| formula | space group | case | method | remark | result | lab value |
|---|---|---|---|---|---|---|
| AlMg2Ca3 | No. 65 | neutral calcium-site vacancy (VCa) (next to 3 Al, 6 Ca and 5 Mg), 36-atom cell | DFT-LDA | - | near-Fermi-level density of states (DOS, window half-width ≈ 0.4 eV) 0.757 states/eV per atom | - |
| Al2Ga3Y | No. 164 | (10-10) surface plane, 11.7 Å film | DFT-LDA | - | near-Fermi-level density of states (DOS, window half-width ≈ 0.2 eV) 0.402 states/eV per atom | - |
| AlIn3As2Sb2 | No. 160 | indium-site gallium (GaIn) (next to 1 As and 3 Sb), 1 in 12 | MS1 | doubtful: it includes the strain energy of another functional's geometry | energy of substitution -0.21 eV | - |
| AuAgBa2Sb2 | No. 187 | neutral silver antisite on the barium site (AgBa), 24-atom cell | r2SCAN meta-GGA | - | near-Fermi-level density of states (DOS, window half-width ≈ 0.4 eV) 0.164 states/eV per atom | - |
| Rb2CuTaSe4 | Fddd | (010) surface, 17.3 Å film | GGA-PBEsol | - | calculated minimum direct band gap 1.552 eV | - |
| ZnCd3S3Te | No. 1 | - | r2SCAN0 | - | calculated widest band gap in the vicinity of the Fermi level 2.397 eV; calculated energy of the lowest unoccupied state relative to the highest occupied state 2.397 eV | - |
| ZnPSeS2 | C2/m | sheet, 2 layers | r2SCAN+D4 | - | energy of cleavage 0.24 J/m2 | - |
| Ni2LaO4 | No. 15 | - | HSE06 hybrid DFT | doubtful: the cell isn't fully relaxed | calculated widest band gap in the vicinity of the Fermi level 0.275 eV; calculated energy of the lowest unoccupied state relative to the highest occupied state 0.000 eV; largest single-site spin moment (m_max) 0.623 μB | - |
| Al3Ag | No. 129 | (110) surface plane, 4.1 Å film | mBEEF | doubtful: it includes the strain energy of another functional's geometry | surface energy γ 1.06 J/m2 | - |
| BaMg2AgGa | I4mm | La substituting for Ba, 1 in 5 | PET-OMat-S (machine-learned potential) | doubtful: it relaxed to a cell whose proportions differ from the given one's by over 8% | energy of substitution -0.22 eV | - |
| Sn6Fe6Sc | No. 191 | tin-site zinc (ZnSn) (site 3 of 3), 1 in 18 | PBEsol+DMFT | - | largest paramagnetic-state d-shell local moment at long times 1.549 μB; largest instantaneous d-shell magnetic moment 2.183 μB | - |
| Zn2IrSr | No. 166 | - | r2SCAN+rVV10 | - | near-Fermi-level density of states (DOS, window half-width ≈ 0.2 eV) 0.546 states/eV per atom; avg. Fermi velocity vF 4.404 10⁵ m/s | - |
| Mo2SSeTe2 | - | selenium-site bismuth (BiSe) in a sheet, 1 in 6 | HSE12 | doubtful | conduction band minimum below the vacuum level 4.83 eV | - |
| YAu4Sn | P4/mmm | (110) surface, 10.3 Å film | r2SCAN meta-GGA | - | surface energy γ 0.66 J/m2 | - |
| ReMo3S6Se2 | No. 25 | neutral sulfur antisite on the selenium site (SSe), 24-atom cell | GFN1-xTB (tight binding) | doubtful: it relaxed to a cell whose proportions differ from the given one's by over 8% | near-Fermi-level density of states (DOS, window half-width ≈ 0.4 eV) 0.183 states/eV per atom | - |
| Sc5In2Al | I4/mmm | neutral Sc interstitial, 32-atom cell | DFT-LDA | - | near-Fermi-level density of states (DOS, window half-width ≈ 0.4 eV) 1.155 states/eV per atom | - |
| Ni4ScAs2 | No. 136 | neutral nickel-site vacancy (VNi), 28-atom cell, from the pure elements | MACE-MPA-0 (machine-learned potential) | - | formation enthalpy 0.70 eV | - |
| Al5Co | No. 164 | (11-20) surface plane, 8.4 Å film | r2SCAN meta-GGA | doubtful | electron work function 4.04 eV | - |
| Pb6Te3Se2S | No. 25 | - | GAM | doubtful: the cell and its end members may not have kept one structure | mixing energy relative to Pb2TeSe and Pb2TeS in the Pmmm structure -8.949 meV atom⁻¹ | - |
| CoInF6 | No. 148 | indium-site zinc (ZnIn), 1 in 4 | MS-PBEl | - | spin polarisation of the electronic states near the Fermi level -14.81 %; M_tot per cell 15.85 μB; largest single-site spin moment (m_max) 3.285 μB | - |
| Ga3In3Sc2N8 | No. 156 | gallium-site cadmium (CdGa) (site 1 of 3), 1 in 12 | r2SCAN meta-GGA | - | calculated widest band gap in the vicinity of the Fermi level 0.817 eV; calculated energy of the lowest unoccupied state relative to the highest occupied state 0.000 eV | - |
| Ni7PdGe4 | No. 6 | nickel-site iridium (IrNi) (site 2 of 7), 1 in 14 | HSE06 hybrid DFT | - | energy of substitution -0.02 eV | - |
| Al3Ni2Mn | No. 123 | - | MACE-MPA-0 (machine-learned potential) | - | softest optical mode frequency at q = 0 (negative if unstable) 125.6 cm^-1 | - |
| Co3Si7 | No. 229 | silicon-site germanium (GeSi) (4-fold site), 3.57% Ge | B3LYP+SOC | doubtful: differences from other cells or methods may come from unequal k-meshes, smearings or other settings | calculated widest band gap in the vicinity of the Fermi level 0.837 eV; calculated energy of the lowest unoccupied state relative to the highest occupied state 0.837 eV | - |
| InAlCo12Fe10 | No. 12 | - | PET-OMat-S (machine-learned potential) | - | ΔEf -0.08 eV/atom | - |
| Fe4ScSi2 | No. 136 | (001) surface plane, 3.7 Å film | HSE06 hybrid DFT | - | net magnetic moment μ 1.86 Bohr magnetons per atom | - |
| CaBi | P63/mmc | (10-10) surface, 16.8 Å film | r2SCAN+SOC | doubtful: it includes the strain energy of another functional's geometry | surface energy γ 0.56 J/m2 | - |
| glaserite NaK3S2O8 | - | neutral hydrogen interstitial (H_i), 28-atom cell | GGA-PBEsol | - | maximum displacement of a host atom from its unrelaxed position 0.978 Å | - |
| GdNbO4 | C2/c | H substituting for O (4-fold site), 12.5% H | revPBE0 | - | calculated widest band gap in the vicinity of the Fermi level 3.345 eV; M_tot per cell 15 μB; largest single-site spin moment (m_max) 6.848 μB | undoped GdNbO4 (monoclinic fergusonite, C2/c): band gap 4.93 eV (powder, UV-vis diffuse reflectance) |
| W4NbTa | No. 2 | - | GGA-PBEsol | - | mean atomic volume 16.2 Å³/atom | - |
| WNiO4 | No. 14 | (001) surface plane, 5.0 Å film | PBEsol+U | - | calculated band gap 2.38 eV | bulk WNiO4 (monoclinic wolframite, P2/c): band gap 3.0 eV (powder, 300 K, optical absorption) |
| MnFeAl2 | I-4m2 | (100) surface, 5.4 Å film | TASK | - | near-Fermi-level density of states (DOS, window half-width ≈ 0.2 eV) 0.482 states/eV per atom; spin polarisation of the electronic states near the Fermi level -42.77 %; largest single-site spin moment (m_max) 3.931 μB | - |